Computed values

Formula; Space group; System; Theory; Remark; Result; expt.
BaCdMgTe3; Cmcm; -; PBEsol; -; E_form -0.93 eV/atom; -
CuBiZrS₄; No. 74; -; PET-OMat-S (machine-learned potential); without LO-TO splitting; highest optical phonon frequency at Γ 323 cm⁻¹; -
Ba2PbF6; Immm; -; PBE0; -; theoretical bandgap energy 7.06 eV; -
ScAgZnAl; F-43m; +2% biaxial strain in the (001) plane; OFR2; -; "average v_F 7.771 10⁵ m/s; E(ε) − E(0) 3.109 meV atom⁻¹; ⟨σ_∥⟩ (tension positive) 1.721 GPa"; -
YAu₃Ge; No. 99; -; PBEsol; -; "in-plane ρλ product 13.60 10⁻¹⁶ Ω m²; c-axis resistivity–mean free path product 13.84 10⁻¹⁶ Ω m²; Voigt-Reuss-Hill Poisson ratio ν_VRH 0.385; longitudinal acoustic velocity (polycrystalline average) 3.570 km s⁻¹; polycrystalline transverse sound velocity 1.545 km s⁻¹; θ_D from the mean sound velocity 192.2 K"; -
ZnGa₂SiN₄; No. 25; -; r2SCAN; without LO-TO splitting; highest optical phonon frequency at Γ 882 cm⁻¹; -
BAl₃P₂Sb₂; No. 8; -; HSEsol+SOC; doubtful; theoretical lowest direct band-gap energy E_dir 0.296 eV; -
YHSeS; No. 6; -; LDA; -; volume 20.8 Å³ per atom; -
Li2LaAgI6; P-3m1; -; r2SCAN; -; theoretical lowest direct band-gap energy E_dir 3.217 eV; -
K2AlH5; P4/mmm; -; SevenNet-0 (machine-learned potential); -; volume 15.4 Å³ per atom; -
ordered Cs₀.₅Na₀.₅MgAs; No. 99; -; PET-OMat-S (machine-learned potential); -; volume 29.8 Å³ per atom; -
ordered AlOI₀.₇₅Br₀.₂₅; No. 8; -; r²SCAN+D3(BJ); -; E_form -2.14 eV/atom; -
YTiZr; No. 156; on the lattice of YScZr; PBEsol; -; "mean NN distance 3.089 Å; avg. NN distance at the Ti site (12 neighbors) 3.221 Å"; -
orthorhombic LaGaO3; Pnma; +1.5% biaxial strain in the (001) plane; r2SCAN; -; "distance from gallium to the furthest atom in its first coordination sphere 2.010 Å; perpendicular strain ε_⊥ along the (001) normal -1.177 %"; -
NiCo₂Pt; No. 123; -; PBEsol; -; "elastic tensor component C12 202.1 GPa; elastic tensor component C13 180.1 GPa; elastic tensor component C33 355.9 GPa; elastic tensor component C44 159.8 GPa; largest single-site spin moment (m_max) 1.808 μB; Voigt-Reuss-Hill Poisson ratio ν_VRH 0.282"; -
BeZn2SSe2; Imm2; -; PBEsol; -; ε_s 9.3; -
RbGaBrCl₂; No. 1; -; r2SCAN; -; "ε_∞ (isotropic average) 2.635; directionally averaged long-wavelength refractive index 1.623"; -
BaNiO₃ (barium nickel trioxide); No. 186; +1.5% uniaxial strain along [11-20]; r2SCAN; doubtful; volume 13.3 Å³ per atom; unstrained BaNiO3 (P63mc): volume = 13.20 Å³/atom (diffraction)
BaPtSnSi₂; No. 107; -; PBEsol; -; "elastic tensor component C33 145.4 GPa; elastic tensor component C44 50.10 GPa; highest Γ-point phonon frequency of the simulation cell 292.4 cm⁻¹; mixing energy relative to BaPtSn₃ and BaPtSi₃ in the I4mm structure 44.89 meV atom⁻¹; Voigt-Reuss-Hill Poisson ratio ν_VRH 0.282; longitudinal acoustic velocity (polycrystalline average) 4.409 km s⁻¹"; -
SiCO2Cl; C2/m; -; LMBJ; doubtful; m_h* (harmonic average over directions) 3.219 m_e; -
IrRhCdIn; F-43m; -; r2SCAN; -; E_form -0.19 eV/atom; -
Cd₃Be₂Se₂Te₃; No. 160; -; PBEsol; -; E_form -0.35 eV/atom; -
Ba₂CdO₃; No. 71; -; MACE-MPA-0 (machine-learned potential); -; "Hill-averaged shear modulus G_H 32.40 GPa; Young's modulus (Voigt–Reuss–Hill average) 84.43 GPa; Voigt-Reuss-Hill Poisson ratio ν_VRH 0.303; longitudinal acoustic velocity (polycrystalline average) 4.332 km s⁻¹; polycrystalline transverse sound velocity 2.302 km s⁻¹; θ_D from the mean sound velocity 283.6 K"; -
Hg₂Zn₄S₃Se₃; No. 156; -2% uniaxial strain along [0001]; PBEsol; -; volume 22.6 Å³ per atom; -
ordered Hf₀.₇₅Zr₀.₂₅Se₂; No. 10; -; HSE06; -; E_form -1.39 eV/atom; -
Cs₂PdClBr₃; No. 38; -; LDA; -; volume 36.3 Å³ per atom; -
K₃Nb₂BiO₉; No. 164; -; LAK; -; theoretical lowest direct band-gap energy E_dir 2.131 eV; -
HfGaS; No. 129; -; r²SCAN+rVV10; -; theoretical bandgap energy 0.00 eV; -
KRuF6; R-3; -; PBEsol; doubtful; average electron effective mass 7.69 m_e; -
PdAu3; I4/mmm; -; HSE06; -; volume 16.9 Å³ per atom; -
ZnGa₂SnN₄; No. 82; -; HSE06; -; theoretical lowest direct band-gap energy E_dir 1.946 eV; -
Cd4ZnTe5; R3m; -; r²SCANh+SOC; -; volume 33.7 Å³ per atom; -